double perovskite Ba2MgWO6 was studied in DFT (r2SCAN), where its E_form equals -3.05 eV per atom.
Li2PtGa (space group F-43m, cubic) (fixed Li2PtAl cell) was studied in DFT-PBEsol, where its mean nearest-neighbour distance equals 2.595 Å and its Ga-site bond length averaged over the 8 nearest neighbours equals 2.595 Å.
Within PET-MAD-S 1.6 (machine-learned potential), LiBC (space group P63/mmc) (at 6 GPa) (remark: without LO-TO splitting) is found to have an ω_max(Γ) of 1117 cm⁻¹. Measurements on LiBC (P63/mmc) at ambient pressure find a highest zone-centre phonon of 1172 cm⁻¹ (powder, 295 K, micro-Raman).
rock-salt ZrN (shear strain of +0.75% between the [110] and [001] directions) was studied in DFT-PBEsol, where its mean nearest-neighbour distance equals 2.276 Å, its d_min(N–first shell) equals 2.276 Å and its distance from N to its farthest first-shell neighbor equals 2.276 Å.
Within DFT-PBEsol, YSi2 (space group R-3m, rhombohedral) (fixed CaSi2 cell) is found to have a mean nearest-neighbour distance of 2.631 Å and an Y-site bond length averaged over the 8 nearest neighbours of 3.061 Å.
TiMo3Al2C2 (space group P3m1) was studied in SevenNet-l3i5 (machine-learned potential), where its compression modulus equals 160 GPa.
vacancy-ordered double perovskite Rb2TeBr6 (space group Fm-3m) was studied in vdW-DF, where its calculated band gap equals 1.84 eV. Experimentally, it has an optical gap of 2.07 eV (powder, UV-visible absorption edge).
SnGeSi4 (space group I-4m2) was studied in DFT (LDA), where its E_form equals 0.08 eV per atom.
Ruddlesden-Popper Sr2TiO4 (biaxially strained by -2% in the (001) plane) was studied in DFT-PBE (remark: doubtful), where its CBM effective mass equals 0.58 m_0.
Within DFT-PBEsol, CdAs2O6 (space group P-31m, trigonal) (under uniaxial strain of +1.5% in the [0001] direction) is found to have a volume of 11.3 A^3/atom. When unstrained CdAs2O6 (P-31m) is measured, the volume is 10.91 Å³/atom (293 K, diffraction).
Within DFT-PBEsol, NbRu2 (space group I4/mmm, tetragonal) is found to have a volume of 14.9 A^3/atom.
Within DFT-PBEsol, hcp Zn (space group P63/mmc) (at 12 GPa) is found to have a calculated band gap of 0.00 eV. Experimentally, Zn (P63/mmc) at ambient pressure has a band gap of 0 eV (a metal, no gap).